First-principles data

Sc2SiSe in Cmcm, No. 63 by PET-OMAD-S (machine-learned potential) → volume 18.5 Å^3/atom
AgAu2PdBa6 in R3, No. 146, neutral point defect V_Au (next to 6 Ba and 1 Pd), 30-atom cell by hybrid DFT (HSE06) → density of states N(E) averaged over approximately EF ± 0.4 eV 0.614 states/eV per atom
pyrite-type PdN2 in Pa-3, Ti substituting for Pd, 1 in 16 by MS0 (remark: doubtful: it includes the strain energy of another functional's geometry) → energy of substitution -2.98 eV
Ag4Br3I in I-42m, neutral Br vacancy (site 1 of 2), 32-atom cell by hybrid DFT (HSE06) → theoretical max. energy gap near EF 2.530 eV, theoretical HOMO-LUMO gap 0.000 eV [observed: undoped AgBr0.75I0.25 (alloy, Fm-3m): band gap = 2.45 eV (4.2 K, analysis of the indirect optical absorption edge)]
Ge2BiSbS2Te3 in Cm, No. 8 by rev-vdW-DF2 → volume 28.1 Å^3/atom
Ru3Co2Ni in P3m1 by PBEsol+DMFT → largest lasting magnetic moment of any d shell in the paramagnetic regime 0.975 Bohr magnetons, largest instantaneous d-electron local moment 1.698 Bohr magnetons, mass enhancement factor 2.055
6H-zinc sulfide in P63mc, No. 186, point defect Ti_Zn (site 1 of 3), 1 in 18 by TASK → theoretical max. energy gap near EF 2.150 eV, theoretical HOMO-LUMO gap 1.210 eV [observed: undoped ZnS (6H, P63mc): band gap = 3.84 eV]
Al2LaBaO6 in P4/mmm, No. 123 by DFT (r2SCAN) → density of states N(E) averaged over approximately EF ± 0.4 eV 0.625 states/eV per atom
Zn2AgPd8 in C2/m, No. 12, (100) slab, 19.6 Å film by DFT (PBEsol) → vacuum work function 4.79 eV
Ta3Ru in Pm-3n, Fe substituting for Ru, 1 in 8 by DFT (r2SCAN) → lattice constant a 5.124 Å, average distance from the dopant site to its 12 nearest neighbors 2.842 Å, relative variation of the volume per atom -0.593 %
In2PtSc in Cmcm, No. 63, (001) slab, 11.4 Å film by HSEsol (remark: doubtful: it includes the strain energy of another functional's geometry) → surface energy γ 1.49 J m⁻²
AgCsCl2 in P4/nmm, No. 129, (100) slab, 5.0 Å film by WC → theoretical lowest direct bandgap 2.771 eV